First-principles data

crystal  space group  case  functional  volume [Å³ per atom]  measured
PoGa2S4  No. 87  biaxially strained by +1.2% in the (001) plane  PBEsol  24.0  -
Rh3AuAl4  No. 123  -  PET-OMat-S (machine-learned potential)  14.3  -
LaZn2GaAl  Imm2  -  LDA  18.6  -
YZnCuSi2  No. 119  -  LDA  15.5  -
YRu2P2  No. 139  -  HSEsol  15.0  -
InAl3As2Sb2  No. 160  3 GPa  revTPSS  26.3  -
SrMg2H6  P-31m  -1.5% biaxial strain in the (11-20) plane  PBEsol  12.6  -
Ti2Ag  I4/mmm  -1% uniaxial strain along [001]  TM  16.9  -
SnAs  C2/m  -  rVV10  29.3  -
K2LaAgI6  No. 164  -  vdW-DF3-opt1  41.5  -
orthorhombic Cu2GeSe3  Imm2  +1% biaxial strain in the (010) plane  PBEsol  21.4  unstrained Cu2GeSe3 (Cc): volume 21.48 Å³/atom (293 K, diffraction)
Cd2SnO4  C2/m  -  r²SCANh  13.2  Cd2SnO4 (Pbam): volume 12.51 Å³/atom (diffraction)
F  No. 64  3 GPa  HSE06+D3  12.4  -
In2Ga3As3P2  No. 160  -  PBEsol  23.8  -
Sr2Mn2OSe2F2  No. 139  -  HISS  18.1  -
Mg2Al2S2Se3  No. 164  uniaxial [1-100] strain of -1.5%  HSE06+D3  21.8  -
SrCaMn4Ge4  No. 65  -  r²SCAN  20.2  -
Nb4ZnSiC2  P-6m2  -  HSE06  14.1  -
TmBi2S4Br  P4/mmm  -  r²SCAN  26.3  -
K2BaSnI6  No. 146  -  r²SCAN  49.2  -
Ba2LaZrO6  No. 12  -  MACE-MPA-0 (machine-learned potential)  17.3  -
RbScO2  No. 122  -  PBEsol  18.8  RbScO2 (P63/mmc): volume 14.63 Å³/atom (diffraction)
Ti3Fe2Zn  No. 123  5 GPa  r²SCAN+rVV10  13.0  -
ZrTiZn10  No. 12  -  r²SCAN  15.1  -
HfPtS4  No. 12  -  r²SCAN+D3(BJ)  20.6  -
ZnGa7  No. 225  -  HSE12  18.0  -
InGaS2  I4/mcm  -  vdW-DF-cx  22.4  -
Hf2PtSSe5  No. 156  4 GPa  r²SCAN+rVV10  21.5  -
Hf2CAs  R3m  -  rVV10  16.3  -
ZrTiNi2Ge4  No. 99  15 GPa  HISS  13.8  -
SnPb5Te6  No. 162  -  PET-OMat-S (machine-learned potential)  35.6  -
ZrTa5  No. 10  -  HSE06  18.8  -